CdSiN2 [R-3m], on the lattice of CdCN2 by r²SCAN → minimum optical phonon frequency ω_min at the Γ point (imaginary modes negative) -46.08 1/cm
SrAl2TiO6 [R-3] by GGA-PBEsol → bulk elastic modulus 122 GPa
Ge4SiC3 [P3m1] by DFT-LDA → electronic DOS in a window of about ±0.2 eV centered on the Fermi energy 0.174 states/eV per atom
SrMgIrGa [R3m] by GGA-PBEsol → bulk resistivity × MFP, basal plane 11.68 10⁻¹⁶ Ω m², c-axis resistivity scaling figure of merit (ρ0λ) 50.09 10⁻¹⁶ Ω m², Poisson's ratio (Voigt–Reuss–Hill average) 0.281, longitudinal wave velocity of the polycrystalline aggregate 3.636 km s⁻¹, isotropic aggregate VS 2.007 km s⁻¹, Debye temperature derived from elastic moduli 233.8 K
V6SiAs [Pm-3] by HSE → cell volume per atom 12.8 A^3/atom
CuInGeS4 [I-4], +1% biaxial strain parallel to (100) by r²SCAN → theoretical band-gap energy 1.49 eV
ZnHOF [R3m], initial space group R3m by HSE → theoretical band-gap energy 5.15 eV; vs experimental value: ZnHOF (Pna21): optical gap = 3.6 eV (298 K, direct transition assumed in Tauc analysis, UV-Vis Tauc plot)
ordered Mg0.5Hg0.5S [Pmc21] by SCAN+rVV10 → formation energy per atom -0.94 eV/atom
YNi2SiP [Fmm2] by r²SCAN → electronic DOS in a window of about ±0.4 eV centered on the Fermi energy 0.466 states/eV per atom
MgHgSe2 [P-4m2], +1.2% biaxial strain in the (001) plane by HLE16 → theoretical band-gap energy 1.55 eV
Be4TeO3 [P-43m] by MACE-MPA-0 (machine-learned potential) (remark: doubtful: the cell is unstable against strain in DFT) → isotropic shear modulus μ (Hill approximation) 85.80 GPa, isotropic Young's modulus in the Voigt–Reuss–Hill (VRH) scheme 224.3 GPa, Poisson's ratio (Voigt–Reuss–Hill average) 0.307, longitudinal wave velocity of the polycrystalline aggregate 8.435 km s⁻¹, isotropic aggregate VS 4.451 km s⁻¹, Debye temperature derived from elastic moduli 684.4 K
Au4Pb4Bi3Sb [P-43m] by PET-OMAD-S (machine-learned potential) → cell volume per atom 27.7 A^3/atom
Y2PdAg [P4/mmm] by r²SCAN → formation energy per atom -0.62 eV/atom
SrSnZnSb2 [Cmc21], on the lattice of BaSnZnSb2 by HSE03 → theoretical band-gap energy 0.00 eV
CsMgCuSe2 [Cmme] by HSE → theoretical band-gap energy 3.38 eV
ScRhCu2 [P4/mmm] by r²SCAN → formation energy per atom -0.49 eV/atom
3R-WS2 by r2SCAN+rVV10 → cell volume per atom 18.1 A^3/atom; vs experimental value: volume = 17.74 Å³/atom (diffraction)
CsI2 [C2/m] by PBE0 → cell volume per atom 59.6 A^3/atom
ordered SnSi1.5Ge0.5C2 [R3m], external pressure of 6 GPa by PET-OMAD-S (machine-learned potential) → minimum optical phonon frequency ω_min at the Γ point (imaginary modes negative) 64.46 1/cm
CdSnGeO4 [Pmc21] by r2SCAN0 → theoretical band-gap energy 2.19 eV
SnGe3Si6 [Imm2], -1.5% biaxial strain in the (100) plane by BEEF-vdW (remark: doubtful: differences from other cells or methods may come from unequal k-meshes, smearings or other settings) → minimum optical phonon frequency ω_min at the Γ point (imaginary modes negative) 45.06 1/cm
ordered CdBeS0.5Se1.5 [P3m1] by r²SCAN → theoretical band-gap energy 1.62 eV
SrInO6I [P312] by PET-MAD-S 1.6 (machine-learned potential) → cell volume per atom 14.9 A^3/atom
GaNbF6 [Fm-3m] by HSE → theoretical band-gap energy 4.68 eV